Simulation summary

We ran r2SCAN on the (10-11) surface plane of D019 PtCo3 and found that its surface formation energy is 2.36 J/m2.

When Nb2NSe2 (space group P63mc) is calculated with r2SCAN+rVV10, the computed energy gap is 0.00 eV.

We ran the study of adsorption in HSE06+D4 (starting from r2SCAN's structures) on the (010) surface of VRh4Cd4Zn (space group Cmmm) and found that its adsorption energy of hydrogen from HSE06 with the D4 dispersion correction is 0.40 eV, its ΔE_ads(CO) at the HSE06-D4 level is -0.27 eV and its E_ads(H) − E_ads(CO) (HSE06+D4) is 0.67 eV.

When Sn6AuCu5Li11Na (space group P3m1) is calculated with r2SCAN+rVV10, the density is 5.81 g/cc, the cohesive energy (E_coh) is 3.01 eV/atom and the DOS(EF) is 0.266 per eV per atom.

We ran r2SCAN on pyrochlore Hf2La2O7 and found that its EST (hole) is 0.57 eV and its ε_STH − ε_VBM is 1.75 eV.

When the (100) surface of Cu3TaTe4 (space group P-43m) is calculated with r2SCAN, the surface formation energy is 0.40 J/m2.

When half-Heusler IrTaGe is calculated with G0W0@r2SCAN (with r2SCAN's spin-orbit coupling added), the computed G0W0+SOC direct band gap is 2.22 eV and the computed difference between the direct and fundamental band gaps (G0W0+SOC) is 0.96 eV.

When CaTe (Fm-3m) is measured, the optical gap is 4.1 eV. When rock-salt CaTe (space group Fm-3m) is calculated with HSE06, the computed direct band gap is 3.51 eV and the computed band-gap energy (incl. SOC) is 1.98 eV.

When TcNb7B8O32 (space group I-42m) is calculated with r2SCANh, the cell volume per atom is 8.8 Å³ per atom.

When the (0 1 0) surface plane of Ta2SrO6 (space group Pnma) (on: cation) is calculated with r2SCAN, the adsorption energy for H2O bound to a cationic metal or metalloid centre is -1.11 eV, the adsorption energy for NH3 bound to a cationic metal or metalloid centre is -1.13 eV and the cation-site adsorption energy of H2O relative to that of NH3 is 0.02 eV.

When CuAlSi2P4 (space group I-4) is calculated with HSE06 with spin-orbit coupling where it matters, at 300 K, the HSE06 hole DOS mass is 0.96 m₀.

When TiHfN (space group Pmn2_1) is calculated with r2SCAN, the magnetic moment per atom is 0.00 μ_B/atom.

We ran r2SCAN on interstitial H in Zr3NbP8 (space group Pm) and found that its binding energy (BE) of one additional H atom is -1.15 eV, its relaxation volume Ω_rel of an interstitial hydrogen atom is 6.4 Å3 and its net spin moment change of the simulation cell after inserting one hydrogen atom is 0.00 μ_B.

When the (1 1 1) surface plane of Cu6NaO8 (space group Fm-3m) (slab: large) is calculated with r2SCAN, the F adsorption energy (r2SCAN) is 0.27 eV.

When Os2LuSiC (space group Cmcm) is calculated with r2SCAN, the formation energy per atom is -0.54 eV/atom.

When TaSc4RbB8O2 (space group R-3m) is calculated with r2SCAN+rVV10, the computed energy gap is 0.00 eV.